{"compound": "orthorhombic K2PuCl5", "space_group": "Pnma", "method": "r²SCAN+rVV10", "V/N [Å^3/atom]": 26.8, "experimental value": "volume = 27.54 Å³/atom (diffraction)"}
{"compound": "monoclinic La4Mg3Ni2", "space_group": "P2/m", "method": "r²SCAN", "ε′(633 nm)": -5.2, "imaginary part of the relative permittivity at 633 nm": 19}
{"compound": "orthorhombic Ba3Pd2In3", "space_group": "Cmcm", "method": "r²SCAN", "colour parameter L*": 75, "CIELAB a*": 0.00, "CIELAB b* (+ yellow, − blue)": 2, "CIE 1976 a,b chroma": 2}
{"compound": "tetragonal Sr4SnSe5", "space_group": "I4", "method": "r²SCAN+rVV10", "theoretical band gap [eV]": 2.13}
{"compound": "monoclinic C6H6S6", "space_group": "P21/c", "method": "r²SCAN+rVV10", "mean atoms-in-molecules (AIM) charge on C [e]": -0.19, "mean atoms-in-molecules (AIM) charge on H [e]": 0.11, "mean atoms-in-molecules (AIM) charge on S [e]": 0.08}
{"compound": "orthorhombic CaAu3", "space_group": "Pmmn", "method": "r²SCAN", "5d-projected electron count per Au site in the occupied bands": 9.8, "Au 5d-band center vs. E_F (occupied states) [eV]": -4.41}
{"compound": "monoclinic PdGeAs4", "space_group": "P21/c", "method": "HSE", "theoretical band gap [eV]": 0.00}
{"compound": "tetragonal Ta3Cr2Ru", "space_group": "P4/mmm", "system": "99Ru Mössbauer spectroscopy", "method": "r²SCAN", "isomer shift (IS) at the Ru site relative to Ru metal [mm/s]": 0.01, "Ru quadrupole coupling constant [mm/s]": -0.26, "EFG V_zz (Ru) [×10²¹ V/m²]": -3.33, "asymmetry parameter of the electric field gradient at Ru": 0.00}
{"compound": "SrCa8Ir2", "space_group": "C2/m", "system": "193Ir Mössbauer spectrum", "method": "r²SCAN", "isomer shift (IS) at the Ir site relative to Ir metal [mm/s]": 2.18}
{"compound": "tetragonal Hf2FePd9", "space_group": "P4/mmm", "method": "r²SCAN", "elastic tensor component C11 [GPa]": 273, "elastic tensor component C12 [GPa]": 148, "elastic tensor component C13 [GPa]": 149, "elastic tensor component C33 [GPa]": 270, "elastic tensor component C44 [GPa]": 110, "elastic tensor component C66 [GPa]": 107}
{"compound": "trigonal Sr3Nb2MoO9", "space_group": "P-3m1", "method": "r²SCAN+U", "nearest-neighbour Nb–O distance [Å]": 1.96, "nearest-neighbour Mo–O distance [Å]": 2.07, "nearest-neighbour Sr–O distance [Å]": 2.84}
{"compound": "Zr3Cu4Ge4", "space_group": "Immm", "method": "r²SCAN", "Zr 4d contribution to N(E_F) in states per eV per Zr atom": 1.14, "Cu 3d contribution to N(E_F) in states per eV per Cu atom": 0.10, "Ge 4s contribution to N(E_F) in states per eV per Ge atom": 0.017, "Ge 4p contribution to N(E_F) in states per eV per Ge atom": 0.14}